Compound, Space group, Case, experimental value, Theory, Remark, Result
ilmenite-type ZnGeO3, R-3, "Nb substituting for Ge, 1 in 8", -, DD-r2SCANH, -, calculated maximum gap around the Fermi energy 3.518 eV; calculated energy gap between occupied and unoccupied states 2.037 eV; total spin moment per cell 1 μB; highest spin moment of any atom 0.556 μB
KZn4P3, "R-3m, rhombohedral", -, "a = 4.045, c = 34.184 Å (200 K, diffraction)", HSE06, -, a 4.046 angstrom; cell length c 34.43 angstrom; density ρ 4.017 g/cc; average distance from each atom to its closest neighbor 2.508 angstrom; min. internuclear distance 2.365 angstrom
CoCu2Al, C2/m, "(010) surface, 5.4 Å film", -, HSE06, -, magnetization M 0.49 μB per atom
Ca5Al4, "C2/m, monoclinic", "neutral Ca vacancy (V_{Ca}) (7-fold site), 36-atom supercell, Al-rich conditions", -, LDA, doubtful: it includes the strain energy of another functional's geometry, formation enthalpy 2.17 eV
(010)-oriented WSi3C4 surface, "Cm, monoclinic", 6.2 Å thin film, -, PBEsol, -, VBM depth below vacuum 4.72 eV
(010)-oriented Sn5GeSe6 surface, "C2/m, monoclinic", 12.5 Å thin film, -, r2SCAN, -, conduction band minimum below the vacuum level 3.75 eV
(110)-oriented Mn2NiAl3 surface, "P4/mmm, tetragonal", 3.9 Å thin film, -, WC, doubtful, mean density of states in a window of roughly ±0.2 eV centred on EF 0.878 states/eV per atom; spin polarisation in the vicinity of the Fermi level -54.08 %
Mg5Zn3, "P63/mcm, hexagonal", "Ni substitutional on Zn (Ni_{Zn}), 1/12 substitution", -, r2SCAN, -, mean density of states in a window of roughly ±0.4 eV centred on EF 0.314 states/eV per atom